DFT results

1. Fe2Pd7 [Fmmm]: PBEsol+DMFT computed VBM–CBM gap 0.0 eV
2. Cu2In2STe3 [C2]: PBEsol0+SOC computed VBM–CBM gap 1.5 eV
3. YTiAl₄ [No. 216], in the unit cell of YScAl₄: HSE06 computed VBM–CBM gap 0.0 eV
4. rock-salt hafnium nitride [No. 225], -0.8% axial strain in the [111] direction: HSE06 computed VBM–CBM gap 0.0 eV; vs experimental value: unstrained HfN (Fm-3m): band gap = 0 eV (a metal, no gap)
5. Cs₂AuCl [No. 123]: DD-RSH-CAM computed VBM–CBM gap 3.1 eV
6. Al₆P₃AsSb₂ [No. 156], in the unit cell of Ga₆P₃AsSb₂: HSE06 computed VBM–CBM gap 0.9 eV
7. strontium zinc oxide [No. 166]: LC-ωPBE computed VBM–CBM gap 9.2 eV; vs experimental value: SrZnO2 (Pnma): band gap = 3.95 eV (nanostructure, optical absorption edge)
8. ordered ZnS₀.₅Se₀.₅ [No. 115], at a pressure of 3 GPa: r2SCAN computed VBM–CBM gap 2.3 eV
9. Mg₂ScAg [No. 216]: r2SCAN+SOC computed VBM–CBM gap 0.0 eV
10. C5Si3 [Cm]: PBEsol computed VBM–CBM gap 1.1 eV
11. Pb₃MgS₄ [No. 166]: HSEsol+SOC computed VBM–CBM gap 0.4 eV
12. Mg₄La [No. 87]: HSE06 computed VBM–CBM gap 0.0 eV
13. aluminum arsenide, -0.75% (001) biaxial strain: HSE06 computed VBM–CBM gap 2.1 eV; vs experimental value: unstrained AlAs (F-43m): band gap = 2.16 eV (approximate)
14. Ga₂Al₃N₃P₂ [No. 160], at a pressure of 7.5 GPa: PBEsol computed VBM–CBM gap 0.0 eV
15. ilmenite-type zinc metatitanate [No. 148]: HISS computed VBM–CBM gap 5.5 eV; vs experimental value: band gap = 3.1 eV
16. In₅Al₂As₄P₃ [No. 160]: HISS+SOC computed VBM–CBM gap 1.3 eV
17. Ba2Zn3 [P-3m1]: PBEsol+D3(BJ) computed VBM–CBM gap 0.0 eV
18. CsInS₂ [No. 140]: HSE06 computed VBM–CBM gap 3.2 eV
19. ordered Ga₀.₂₅Al₀.₇₅Sb [No. 25]: vdW-DF2 (remark: doubtful: the gap is so narrow that the bands may be crossed or inverted) computed VBM–CBM gap 0.1 eV
20. ZrPtNiGa [P-6m2]: PBEsol computed VBM–CBM gap 0.0 eV
21. WRh [No. 51], +1.2% (010) biaxial strain: HSE06 computed VBM–CBM gap 0.0 eV; vs experimental value: unstrained WRh (phase not stated): band gap = 0 eV (a metal, no gap)
22. TiHfCN [No. 25], in the unit cell of TiNbCN: PBEsol computed VBM–CBM gap 0.0 eV
23. PbGeCl₂I₂ [No. 2], in the unit cell of SnPbCl₂I₂: rVV10 computed VBM–CBM gap 2.3 eV
24. CsSbS2 [R3m]: MN12-SX computed VBM–CBM gap 1.4 eV
25. PbCdS2 [Amm2]: M05-2X computed VBM–CBM gap 2.3 eV
26. MgCd2S3 [Immm], +1.5% shear strain between [010] and [001]: DD-r2SCANH computed VBM–CBM gap 1.9 eV
27. YRhTe [No. 216], in the unit cell of ScRhTe: r2SCAN computed VBM–CBM gap 0.9 eV
28. MgHg₄STe₄ [No. 44], -1% axial strain in the [001] direction: PBEsol+D3 computed VBM–CBM gap 0.0 eV
29. Ba2CN2Br2 [C2/m], -1.5% biaxial strain in the (001) plane: DD-RSH-CAM+SOC computed VBM–CBM gap 6.5 eV
30. ordered Cd₀.₅Zn₀.₅O [No. 122]: r2SCAN0+SOC computed VBM–CBM gap 2.4 eV
31. FrBrCl [C2/m], at 4 GPa: DD-r2SCANH computed VBM–CBM gap 4.0 eV
32. BaPO₃ [No. 225]: GW (G0W0 from r2SCAN) computed VBM–CBM gap 1.9 eV